DFT results

| Compound | Symmetry | System | Theory | Remark | Result | measured |
|---|---|---|---|---|---|---|
| Ag2CuAsSe4 | Ama2 | - | r²SCAN | - | average DOS within approximately ±0.4 eV of the Fermi level 0.507 states/eV per atom | - |
| NiAu₂AgIn₂ | R3m, #160 | - | HSE | doubtful: it includes the strain energy of another functional's geometry | formation energy 0.04 eV/atom | - |
| MgLi₂SnS₄ | P4̄2m, #111 | - | GGA-PBEsol | - | formation energy -1.05 eV/atom | - |
| ramsdellite TiO2 | Pnma | - | HSE | - | mean atomic volume 11.4 Å³ per atom | volume 11.43 Å³/atom (diffraction) |
| InMoN2 | R-3m | - | RPA@r2SCAN | doubtful: it includes the strain energy of another functional's geometry | formation energy 0.17 eV/atom | - |
| W₂S₃Se | Cm, #8 | (100) in-plane biaxial strain of +2.4% | GFN1-xTB (tight binding) | doubtful: it relaxed to a cell whose proportions differ from the given one's by over 8% | harmonic average of the effective mass of holes over crystal directions 0.557 mₑ; energy difference ΔE with respect to the unstrained lattice 13.71 meV/atom; mean biaxial stress (tension positive) 5.102 GPa | - |
| CaInBr₃ | R3m, #160 | - | DD-RSH-CAM | - | computed direct band gap 5.673 eV | - |
| Fe₃Al | Fm3̄m, #225 | - | LDA | doubtful | MAE (positive for easy axis) 0.000 meV/atom; MAE per unit volume (positive for easy-axis anisotropy) 0.000 MJ/m³; orbital part of the moment on the most strongly magnetic element 0.017 μB | magnetic anisotropy constant -0.008 MJ/m³ (Fe3Al-type ordered, 298 K, K1, annealed, ordered) |
| Co₇Sn | Fm3̄m, #225 | +2.4% strain along the [110] axis, no transverse cell relaxation | LAK | - | net magnetic moment μ 1.56 μB per atom | - |
| C₁₅H₂₆O₃S | P1, #1 | under 1.5 GPa | HSE06+D3(BJ) | - | computed direct band gap 5.868 eV; harmonic average of the effective mass of holes over crystal directions 5.120 mₑ | - |
| CaCuAs | I4₁md, #109 | - | SCAN | doubtful: it includes the strain energy of another functional's geometry | structural energy difference relative to the P63/mmc form 63.92 meV/atom | - |
| CdHg₅S₂Se₄ | P1, #1 | - | r²SCAN | - | mean atomic volume 28.3 Å³ per atom | - |